Computed values

According to revTPSS, tetragonal CrMoO6 [P4/mmm] (on the lattice of WMoO6) has a magnetization M of 0.02 μB per atom.
According to r2SCAN, La3NbO7 [Pnma] has a maximum first-shell bond length around oxygen of 2.459 Å.
According to PBEsol, rhombohedral Sc4RhCo2Hg [R-3m] has a V/N of 16.6 Å³/atom.
At the LDA+SOC level, trigonal PtCu2Al3 [P-3m1] shows a computed band gap Eg of 0.00 eV.
At the LDA level, monoclinic NbSn3S2Se6 [P2/m] (-1.5% uniaxial strain along [001]) shows a density of states within about 0.4 eV of the Fermi energy of 0.284 states/eV per atom.
According to HSE06, rhombohedral B2PAs [R3m] (+2.4% biaxial strain in the (10-10) plane) has an average electron effective mass of 0.29 m₀.
At the PET-OMat-S (machine-learned potential) level, monoclinic MnCoNi2B4 [Pm] shows a formation energy per atom of -0.33 eV/atom.
According to r2SCAN, tetragonal NbIr2Al5 [I4/mmm] (on the lattice of NbNi2Al5) has a density of states within about 0.2 eV of the Fermi energy of 0.095 states/eV per atom, a Hill-averaged shear modulus GH of 138.0 GPa, a Hill-averaged Young's modulus of 345.6 GPa, a c11 of 409.7 GPa, a c12 of 155.4 GPa and a c13 of 158.8 GPa.
According to r2SCAN, orthorhombic ordered Zr2ZnIn0.25Ga0.75 [Immm] (-4.5% biaxial strain in the (010) plane) has a maximum first-shell bond length around zirconium of 3.040 Å and an out-of-plane strain normal to (010) of 5.796 %.
At the PBEsol level, orthorhombic SrSn2Se3 [Immm] (+2.4% uniaxial strain along [010], other dimensions held) shows a computed minimum direct band gap of 0.704 eV.
According to EAM (force field), trigonal NiCu10Al3 [P3m1] has a c44 of 19.05 GPa, a Poisson's ratio from the Hill-averaged bulk and shear moduli of 0.377, a speed of sound (longitudinal, polycrystalline) of 3.954 km s⁻¹, an aggregate shear-wave velocity VS of 1.756 km s⁻¹ and a Debye characteristic temperature from elastic data of 252.6 K.
At the LDA level, monoclinic ordered Al2S2Se0.5Te0.5 [C2/m] shows a formation energy per atom of -0.54 eV/atom.
At the HSE06 level, cubic Ba2IrN6 [Fm-3m] (remark: without LO-TO splitting) shows a maximum zone-center phonon frequency (no LO-TO splitting) of 617 1/cm.
At the SevenNet-0+D3(BJ) (machine-learned potential) level, trigonal ZrP2O6F2 [P-3m1] shows a formation energy per atom of -2.75 eV/atom.
Experiment gives BaPb3 (R-3m) a band gap of 0 eV (a metal, no gap). At the HSE06 level, cubic BaPb3 [Pm-3m] shows a computed band gap Eg of 0.00 eV.
According to PBEsol, Ti2CrIr2NiIn2 [P-4m2] has a density of states within about 0.2 eV of the Fermi energy of 0.578 states/eV per atom, a DOS spin polarization near EF of -29.33 %, a highest spin magnetic moment among all atomic sites of 1.747 μ_B, an E_MAE (easy axis > 0) of -0.079 meV atom⁻¹, a uniaxial magnetocrystalline anisotropy constant Ku (positive for easy axis) of -0.844 MJ/m³ and an orbital magnetic moment of the most magnetic element of 0.035 μ_B.